We ran PBE+D3 on NaLiHSiB3O8 in P21/c and found that its ΔEf is -2.38 eV/atom.
When rhombohedral B₄C is calculated with PBE0, the ΔEf is -0.03 eV/atom. In the lab, it shows a formation enthalpy of -17.1 kcal/mol (298 K).
When zinc-blende InAs in F-43m is calculated with vdW-DF3-opt2, the ΔEf is -0.21 eV/atom. In the lab, it shows a formation enthalpy of -60 kJ/mol, or -0.31 eV/atom (298 K, thermochemical tables).
We ran rev-vdW-DF2 on rhombohedral perovskite PrAlO₃ and found that its ΔEf is -3.47 eV/atom.
We ran HSE on monoclinic K₂WO₄ in C2/m and found that its ΔEf is -2.21 eV/atom. In the lab, K2WO4 (C2/m) shows a formation enthalpy of -1581 kJ/mol.
We ran r2SCANh on monoclinic Na₆Si₃OS₈ in P2₁/c and found that its ΔEf is -1.40 eV/atom.
When tetragonal Ti₂Ag in I4/mmm is calculated with PBE+D3, the ΔEf is -0.06 eV/atom. As measured, Ti2Ag (I4/mmm) has a formation enthalpy of -6.901 kJ/mol (powder, direct synthesis calorimetry).
We ran revTPSS on orthorhombic Ba₃Er₂P₄S₁₆ in Pbcn and found that its ΔEf is -1.25 eV/atom.
When cubic CeOs₄P₁₂ in Im-3 is calculated with BEEF-vdW, the ΔEf is -0.59 eV/atom.
When inverse spinel MgFe₂O₄ in Imma is calculated with r2SCAN+U, the ΔEf is -2.11 eV/atom. As measured, MgFe2O4 (α, cubic, Fd-3m) has a formation enthalpy of -1428 kJ/mol, or -2.114 eV/atom.
When orthorhombic ZnSeO₃ in Pbca is calculated with PET-OMat (a learned potential that was trained on PBE), at its own relaxed structure and not DFT's, the ΔEf is -1.07 eV/atom. In the lab, ZnSeO3 (phase not stated) shows a formation enthalpy of -155.9 kcal/mol, or -1.352 eV/atom (298 K).
We ran revPBE+D3 on double perovskite Ca₂AlNbO₆ and found that its ΔEf is -3.01 eV/atom.
We ran rev-vdW-DF2 on orthorhombic Li₂SiO₃ in Cmc2₁ and found that its ΔEf is -2.66 eV/atom. In the lab, it shows a formation enthalpy of -1648.1 kJ/mol (298 K).
When perovskite EuMnO₃ is calculated with optB88-vdW, the ΔEf is -2.71 eV/atom.
We ran rev-vdW-DF2 on tetragonal NaYTe₄O₁₀ in P4₂/nbc and found that its ΔEf is -1.67 eV/atom.
When Cs2SnI6 in Fm-3m is calculated with optB88-vdW, the ΔEf is -0.97 eV/atom.
We ran MS2 on tetragonal TmNi₂B₂C in I4/mmm and found that its ΔEf is -0.45 eV/atom.
We ran r²SCAN on CoB in Pnma and found that its ΔEf is -0.29 eV/atom.
We ran r2SCAN+D3 on cotunnite-type SnCl₂ in Pnma and found that its ΔEf is -1.20 eV/atom. In the lab, it shows a formation enthalpy of -79.1 kcal/mol (298 K).
We ran vdW-DF-cx on orthorhombic Ba₃Tb₂P₄S₁₆ in Pbcn and found that its ΔEf is -1.25 eV/atom.
When Heusler Ru₂MnSi is calculated with OFR2, the ΔEf is -0.48 eV/atom.
When β-SeCl₄ is calculated with optB86b-vdW, the ΔEf is -0.55 eV/atom. In experiments on it, the formation enthalpy is -188.7 kJ/mol (monoclinic, 298 K).
We ran rev-vdW-DF2 on tetragonal ZrSiS in P4/nmm and found that its ΔEf is -1.32 eV/atom.
We ran r2SCANh on beta-brass (CuZn) in Pm-3m and found that its ΔEf is -0.12 eV/atom. In experiments on it, the formation enthalpy is -0.124 eV/atom.
When orthorhombic SbSBr in Pnma is calculated with OFR2, the ΔEf is -0.47 eV/atom.
When cubic BeTe in F-43m is calculated with GGA-PBEsol, the ΔEf is -0.35 eV/atom.
We ran LAK on γ-WO₃ and found that its ΔEf is -2.42 eV/atom. Experimentally, it has a formation enthalpy of -842.7 kJ/mol, or -2.184 eV/atom (monoclinic, 298 K).
When LuPd3 in Pm-3m is calculated with r²SCAN, the ΔEf is -0.91 eV/atom.
When orthorhombic Ba₂YInSe₅ in Cmc2₁ is calculated with vdW-DF3-opt2, the ΔEf is -1.69 eV/atom.
We ran r2SCAN+D3 on TiNiSb in F-43m and found that its ΔEf is -0.57 eV/atom.
We ran r2SCAN+D4 on GdPt2 in Fd-3m and found that its ΔEf is -1.14 eV/atom. Experimentally, GdPt2 (Fd-3m) has a formation enthalpy of -299.9 kJ/mol, or -1.036 eV/atom (powder, direct synthesis calorimetry).
When Eu2W3O12 in C2/c is calculated with r2SCAN+rVV10, the ΔEf is -2.69 eV/atom.